PH4Cl (No. 129) by r²SCAN+rVV10 → cell volume per atom 11.4 Å³ per atom
BaAu2Bi2 (No. 139) by r²SCAN+rVV10 → mean atoms-in-molecules (AIM) basin volume for Ba 27.9 Å3, mean atoms-in-molecules (AIM) basin volume for Au 27.9 Å3, mean atoms-in-molecules (AIM) basin volume for Bi 29.4 Å3
PbCu(SO4)(OH)2 (P21/m) by r²SCAN+U+rVV10 → Curie–Weiss θ 25 K; vs experimental value: Curie-Weiss temperature 27 K (from the ²⁰⁷Pb NMR shift, on a natural single crystal)
Pd2PtSn (No. 123) by DFT-r2SCAN → ε_2^inter(3 eV) 14, ε_2^inter(5 eV) 6.7
CrTiVSe4 (Cm) by DFT-HSE06 → theoretical direct band gap 1.38 eV
KYHP3O10 (No. 2) by r²SCAN shifted to the HSE06 gap → refractive index n at 57° from [010] (λ = 589 nm) 1.60, refractive index at 589 nm in a direction 26° from the a axis 1.61, refractive index (589 nm, 36° from c) 1.62
KY(SO4)2 (No. 148) by r²SCAN shifted to the HSE06 gap → refractive index in the long-wavelength limit 1.59, high-frequency dielectric constant ε_∞ 2.53, real refractive index (589 nm) 1.60, optical birefringence (λ → ∞) 0.014, refractive-index anisotropy at 589 nm 0.014, Abbe's number 76
GdAu2O4 (No. 15) by DFT-r2SCAN → electric field gradient V_zz at Gd -2.64 ×10²¹ V/m², (V_xx − V_yy)/V_zz at the Gd site 0.48, Gd NQCC (absolute value) 81.0 MHz, max. NQR freq. (Gd) 42.0 MHz